Computed values

When ZrHfSiGeO8 (I-4m2) is calculated with TPSS (remark: doubtful: it includes the strain energy of another functional's geometry), the formation energy from the elements is -2.9 eV atom⁻¹.
We ran r2SCAN on the (010) NiCo5Fe6 surface (Cmmm) (5.9 Å film) and found that its calculated band gap is 0.0 eV.
We ran PET-OMat-S (machine-learned potential) on RuIrGaAl (P4mm) and found that its formation energy from the elements is -0.6 eV atom⁻¹.
We ran PBE on Li2BrCl (P4/mmm) and found that its volumetric mass density is 2.818 g/cm^3, its average nearest-neighbour interatomic distance is 2.664 angstrom, its avg. distance from Cl to its 6 NNs is 2.670 angstrom and its avg. distance from Br to its 6 NNs is 2.670 angstrom.
When the (11-20) Be4CdS3Se2 surface (R3m) (3.6 Å film) is calculated with r2SCAN, the ionization energy is 6.6 eV.
When neutral Vac(Se) (site 1 of 3) in MoTaSSe3 (P3m1) (24-atom cell) is calculated with PBE+D3(BJ), the electronic DOS in a window of about ±0.4 eV centered on the Fermi energy is 0.459 states/eV per atom.
We ran revTPSS on N substituting for C in 2H-SiC (P63mc) (under +1.5% of biaxial strain in the (0001) plane, 1 in 18) (remark: doubtful: it includes the strain energy of another functional's geometry) and found that its substitution energy is 0.5 eV.
When the (110) GeSiO4 surface (C222_1) (10.0 Å film) is calculated with WC, the ionization energy is 8.1 eV.
When CdMgGa2In2O8 (Cm) is calculated with LDA (remark: doubtful), the hole effective mass (harmonic mean over directions) is 3.697 mₑ.
We ran PBE on the (100) TaTiSiGe surface (Pmmn) (7.2 Å film) and found that its workfunction is 4.0 eV.
When PdNi3Ge2Si2 (Pm) is calculated with RPBE, the electronic DOS in a window of about ±0.4 eV centered on the Fermi energy is 0.340 states/eV per atom and the energy relative to the composition-weighted average of Ni2GeSi and Pd2GeSi in their Pmc21 forms is 17.83 meV per atom.
When the (110) surface of InAlN2 (I-42d) (5.0 Å film) is calculated with PBEsol (remark: doubtful: it includes the strain energy of another functional's geometry), the surface energy is 1.9 J m-2.
When IGZO (R3m) is calculated with HSE06, the calculated lowest direct bandgap is 2.958 eV. In experiments on InGaZnO4 (R-3m), the band gap is 3.27 eV (powder, optical gap).
When the (010) surface of CsBaI3 (Pnma) (5.2 Å film) is calculated with r2SCAN, the average nearest-neighbour interatomic distance is 3.446 angstrom, the distance between the top and bottom atomic planes of the slab is 5.814 angstrom and the shortest interatomic distance is 3.312 angstrom.
When Hf(Ti) in Ag3Ti (Pm-3m) (25% Hf) is calculated with PW91, the electronic DOS in a window of about ±0.4 eV centered on the Fermi energy is 1.125 states/eV per atom, the spin polarisation near the Fermi level is 37.55 %, the net spin magnetic moment per cell is 6.7 Bohr magnetons and the highest spin moment of any atom is 1.442 Bohr magnetons.
When neutral Vac(Ge) (site 2 of 3) in Si4CGe3 (R3m) (32-atom cell) is calculated with r2SCAN, the mean outward NN displacement Δr around the defect is -0.130 angstrom and the largest displacement magnitude among host-lattice atoms is 0.322 angstrom.